Crystal	Space group	System	lab value	Functional	Result
orthorhombic MgAl2GeN4	Pmn21	-	-	DD-r2SCANH with spin-orbit coupling	excess of the least direct gap over the band gap by DD-r2SCANH 0.00 eV
wolframite-type manganese(II) molybdate	P2/c	-	-	r2SCAN+U	lowest optical vibration at Γ 99 cm⁻¹
D03 Fe3Ge	-	-	Fe3Ge (P63/mmc): volume 12.21 Å³/atom (diffraction)	r2SCAN	volume 11.9 Å³ per atom
rhombohedral ZnAl10O16	R3m	-	-	r2SCAN	lattice thermal conductivity in its best direction at 300 K by the Boltzmann equation in r2SCAN 22.06 W/(m K)
Ca3SbN	Pm-3m	-	-	r2SCAN+rVV10	lattice thermal conductivity along a at 300 K by the Boltzmann equation in r2SCAN 7.04 W/(m K); lattice thermal conductivity along b at 300 K by the Boltzmann equation in r2SCAN 7.04 W/(m K); lattice thermal conductivity along c at 300 K by the Boltzmann equation in r2SCAN 7.04 W/(m K); free path beyond which half of the heat is carried at 300 K by the Boltzmann equation in r2SCAN 12.0 nm; mean lattice thermal conductivity with one isotope of each element at 300 K by the Boltzmann equation in r2SCAN 7.16 W/(m K); share of the heat-carrying phonons' scattering that is by four-phonon collisions at 300 K by the Boltzmann equation in r2SCAN 12.2 %
tetragonal MgGa2SiN4	I-42m	-	-	r2SCAN with independent particles and G0W0's gap, at long wavelengths	long-wave birefringence by independent particles 0.016; long-wave refractive index by independent particles 2.07
rhombohedral Ba3Lu4O9	R3	-	-	AMSET (on r2SCAN's bands)	mobility of electrons in the photodiode 19.7 cm²/(V s); mobility of holes in the photodiode 1.2 cm²/(V s)
InNb3O9	P21	gap: own, wavelength: 589, thickness: 500	-	r2SCAN+rVV10	computed height of the onset of absorption above the band gap 0.36 eV; computed Kane energy of the transition across the least direct gap 0.18 eV; refractive index at 589 nm 2.53; birefringence at 589 nm 0.020